First-principles data

We ran r²SCAN on Ni2AgIn2 in P-3m1 and found that its volume is 17.0 Å³ per atom.
We ran SevenNet-l3i5 (machine-learned potential) on Ca3SiO in Imma and found that its volume is 21.1 Å³ per atom. Experimentally, Ca3SiO (Pnma) has a volume of 20.98 Å³/atom (diffraction).
When PtCu2Ag3 in Cm is calculated with PET-OMAD-S (machine-learned potential), the volume is 14.6 Å³ per atom.
We ran EAM (force field) on CoNi5Cu10 in Cmmm and found that its volume is 11.5 Å³ per atom.
We ran r²SCAN on Ga4Se3STe2 in Cm and found that its volume is 28.3 Å³ per atom.
We ran GGA-PBEsol on YScAuAg in F-43m and found that its volume is 20.9 Å³ per atom.
When La4H3F9 in Cm is calculated with HSE, the volume is 13.6 Å³ per atom.
When NbTaW7 in Fmm2 is calculated with GGA-PBEsol, the volume is 16.0 Å³ per atom.